Compound & Space group & Case & Method & Volume [Å³ per atom] & experiment \\
\hline
ZnHfNbC & P2/m, no. 10 & - & r²SCAN+SOC & 15.2 & - \\
CaRu2BPb2 & P4/mmm, no. 123 & - & r²SCAN & 19.7 & - \\
ZrPt3Se6Te2 & P3m1, no. 156 & - & SCAN+rVV10 & 23.2 & - \\
C16H14IN3S2 & P1, no. 1 & at 6 GPa & rVV10 & 9.0 & - \\
magnesium metaniobate (MgNb2O6) & P-31m, no. 162 & - & vdW-DF3-opt1 & 11.5 & MgNb2O6 (Pbcn): volume 11.31 Å³/atom (diffraction) \\
Mo6NiGa & Pm-3, no. 200 & - & PBEsol & 14.5 & - \\
MgZn5S4Te2 & R3, no. 146 & - & HSE06 & 23.3 & - \\
Ga2Al2NAs3 & P3m1, no. 156 & - & GFN1-xTB (tight binding) & 20.2 & - \\
Sc3Zn2Si4 & C2/m, no. 12 & - & PBEsol & 16.3 & - \\
Pb2SnHgSe4 & P2/m & - & PBEsol & 26.4 & - \\
VRu2Zn & Fm-3m & - & SCAN & 13.1 & - \\
In4BiAs2Sb & P-4m2, no. 115 & - & TM & 31.9 & - \\
LaCo & P63/mmc, no. 194 & (0001) plane strained biaxially by +0.5% & MACE-MPA-0 (machine-learned potential) & 22.6 & - \\
Ga4NbSe8 & C2/m, no. 12 & - & r²SCAN & 24.6 & - \\
CsClF6 & R-3 & - & r²SCAN & 16.9 & - \\
manganese germanium nitride (MnGeN2) & P63/mmc, no. 194 & - & rMS-RPBEl & 10.8 & - \\
MgPbSn2Te4 & P2/m, no. 10 & - & PBEsol & 30.5 & - \\
Co2Sn3 & P63/mmc & - & PET-OMat-S (machine-learned potential) & 18.9 & - \\
Ti3SiB & Cmcm, no. 63 & - & r²SCAN & 14.2 & - \\
Nb2VCr & P4/mmm, no. 123 & - & r²SCAN & 15.2 & - \\
GeSb4Se7 & P-3m1, no. 164 & under uniaxial strain of +0.5% in the [1-100] direction & r²SCAN+rVV10 & 26.3 & - \\
CS2 & P42/mnm & at 6 GPa & r²SCAN+D3(BJ) & 19.0 & - \\
Ca2Ir3As4 & P4mm, no. 99 & under uniaxial strain of -0.75% in the [001] direction & PET-MAD-S 1.6 (machine-learned potential) & 19.0 & - \\
InAl5As3P3 & P3m1, no. 156 & under uniaxial strain of -0.75% in the [11-20] direction & r²SCAN & 22.4 & - \\
Fe2AlB2 MAB phase & - & under uniaxial strain of +3.6% in the [100] direction & PBEsol & 9.0 & unstrained Fe2AlB2 (Cmmm): volume 9.28 Å³/atom (diffraction) \\
Y2CS & R-3m, no. 166 & - & optB88-vdW & 18.9 & - \\
LaPdSn2 & Cmcm, no. 63 & - & r²SCAN+SOC & 25.4 & - \\
TiWPt2Al4 & Pmm2, no. 25 & - & r²SCAN & 15.2 & - \\
Zr3Ir2Cu & Cmmm & -4.5% uniaxial strain along [001] & PET-OMAD-S (machine-learned potential) & 17.2 & - \\
NbW3Mo & Fmm2, no. 42 & at 8 GPa & r²SCAN & 15.8 & - \\
BiInTe3 & R3m, no. 160 & - & r²SCAN+D3(BJ) & 33.1 & - \\
germanium(IV) sulfide (GeS2) & I-42d, no. 122 & (100) plane strained biaxially by +2% & LDA & 22.3 & unstrained GeS2 (I-42d): volume 22.88 Å³/atom (diffraction) \\